LiPdAl2 intermetallic [Fm-3m], Mn atom occupying a Li lattice site, 1 out of 8 by DFT-PBEsol (remark: doubtful) → substitution energy 0.53 eV
MgHg3Te4 [I-42m] by SevenNet-l3i5 (machine-learned potential) → volume 36.4 Å³ per atom
Co3Pd4 intermetallic [C2/m], (100) face, t_film = 10.5 Å by DFT-PBEsol (remark: doubtful: it includes the strain energy of another functional's geometry) → surface energy 2.10 J/m²
ordered Hf0.5Zr0.5S2 [P-3m1], Sb atom occupying a Zr lattice site, 1 out of 4 by hybrid DFT (HSE06) (remark: doubtful) → calculated widest gap near the Fermi level 0.554 eV, net spin moment of the cell 0.500 μB, largest spin moment on one atom 0.075 μB
Sc2AlN3 (scandium aluminum nitride) [Cmc21] by PET-OMat-S (machine-learned potential) → volume 12.5 Å³ per atom
bcc Fe [Im-3m], (110) surface, 5.9 Å film by DFT-PBEsol → work function 5.03 eV [lab value: work function 5.12 eV ((110) face)]
Sn2SO3 [R-3m] by DFT (LDA) (remark: doubtful: it includes the strain energy of another functional's geometry) → energy of formation -1.47 eV per atom
ordered Hf0.25Zr0.75S2 [P-3m1], free-standing 2D crystal, 2-layer-thick film by optB88-vdW → calculated smallest direct gap 0.976 eV
ordered TiSn0.5Ge0.5O4 [Immm] by DFT (r2SCAN) → hole mass (harmonic mean over directions) 1.629 m_e, shear modulus (Hill average) 114.4 GPa, Young's modulus (Hill average) 293.7 GPa, highest zone-centre vibration of the computed cell 809.7 cm⁻¹, Poisson's ratio (Hill average) 0.283, longitudinal speed of sound in a polycrystal 8.345 km/s
BaMg4Si3 (barium magnesium silicide) [P4/mmm], neutral Mg interstitial, relative to the pure elements, supercell of 32 atoms by MS2 (remark: doubtful: it includes the strain energy of another functional's geometry) → defect formation energy 1.26 eV
SnSSe [P21/m], under +1.6% of biaxial strain in the (100) plane ({0001} on the underlying hexagonal axes) by HSE06@PBE → calculated widest gap near the Fermi level 1.230 eV, calculated gap between filled and empty levels 1.230 eV [lab value: SnSSe (alloy, P-3m1): band gap 1.59 eV (nanostructure, diffuse reflectance)]
Cd2ZnS2Se (100) [I-4m2], t_film = 4.1 Å by PBE0@PBE → calculated band gap 3.64 eV
SnS [Pnma], (010) surface, 8.0 Å film by MS2 → ionization potential 5.22 eV [lab value: SnS (Pnma): ionisation energy 4.71 eV (single crystal, 300 K, XPS)]
InGa3Al2As6 (indium gallium aluminum arsenide) [P3m1], Pb atom occupying a Ga lattice site (site 1 of 3), 1 out of 12 by DFT-PBEsol (remark: doubtful) → net spin moment of the cell 0.381 μB, largest spin moment on one atom 0.042 μB
In3GaSe4 [P21/m] by PET-OMat-S+D3(BJ) (machine-learned potential) → volume 28.2 Å³ per atom
ThCr2Si2-type barium iron arsenide (101), t_film = 11.4 Å by DFT (r2SCAN) (remark: doubtful) → work function 4.12 eV [lab value: BaFe2As2 (122-type iron arsenide, I4/mmm): work function 1.8 eV ((001) face, photoemission spectroscopy)]
TaNbO5 (tantalum niobium oxide) [Pm], neutral Nb-site vacancy, supercell of 28 atoms by DFT-PBE (remark: doubtful: the moment doesn't fit the electron count, so bands are partly filled on this k-mesh) → net spin moment of the cell 0.556 μB, largest spin moment on one atom 0.241 μB
ordered CdS0.4Se0.2Te0.4 [R3m] by PET-MAD-S 1.6 (machine-learned potential) → shear modulus (Hill average) 15.65 GPa, Young's modulus (Hill average) 42.18 GPa, elastic constant C11 70.14 GPa, elastic constant C12 34.20 GPa, elastic constant C13 31.81 GPa, elastic constant C33 79.22 GPa
Heusler Co2FeSi (110), t_film = 6.0 Å by DFT-PBE → net moment 1.21 μB per atom
2H-silver gallate [P63/mmc], N atom occupying an O lattice site, 6.25% N substitution by DFT-PBE → lattice constant a 3.046 Å, lattice constant c 12.46 Å, mean distance from the doped site to its 4 nearest neighbours 2.005 Å, change in volume per atom 0.016 %
Sn2PtS2Se4 [Cm], free-standing 2D crystal, 2-layer-thick film by PBE+D3(BJ) → calculated band gap 0.74 eV
YCrO3 [Pnma], (001) surface, 7.8 Å film by DFT (LDA) (remark: not the ground state) → ionization potential 4.22 eV
In5NP3As [Imm2], (010) surface, 6.1 Å film by r²SCAN+D3(BJ) → calculated band gap 0.27 eV
ordered Sn0.25Ge0.625Si0.125 [P3m1] by SCAN → density of states within about 0.4 eV of the Fermi level 0.096 states/eV per atom
ordered Fe3NiAs0.5P1.5 [Pm] by DFT-PBEsol → density 7.865 g/cm³, mean distance to the nearest neighbour 2.197 Å, lattice constant a 5.616 Å, lattice constant b 3.533 Å, lattice constant c 6.602 Å, β of the conventional cell 90.17 °
HfWO5 (hafnium tungsten oxide) [Cc] by DFT (LDA) → mean distance from Hf to its 6 nearest neighbours 2.083 Å
Ta2VC3 [I4/mmm] by MACE-MPA-0 (machine-learned potential) → shear modulus (Hill average) 202.3 GPa, Young's modulus (Hill average) 505.0 GPa, elastic constant C11 620.9 GPa, elastic constant C12 260.2 GPa, elastic constant C13 150.5 GPa, elastic constant C33 645.1 GPa
In3Sb3SeS2Te6, free-standing 2D crystal by DFT-PBEsol (remark: doubtful) → ionization potential 5.62 eV
In2GaAl3As6 (indium gallium aluminum arsenide) [Cm] by DFT (LDA) (remark: doubtful: it includes the strain energy of another functional's geometry) → energy of formation -0.34 eV per atom
ordered Zn0.75Cd0.25O [Pm-3m] by DFT-PBEsol → transverse speed of sound in a polycrystal 2.864 km/s, elastic Debye temperature 435.3 K
wurtzite ZnO [P63mc], Mg substituting for Zn, 5.56% Mg by DFT-PBE → lattice constant a 3.287 Å, lattice constant c 5.298 Å, mean distance from the doped site to its 4 nearest neighbours 1.986 Å, change in volume per atom -0.119 %
A15 Nb3Au by PET-MAD-S 1.6 (machine-learned potential) → volume 17.8 Å³ per atom [lab value: volume 17.73 Å³/atom (diffraction)]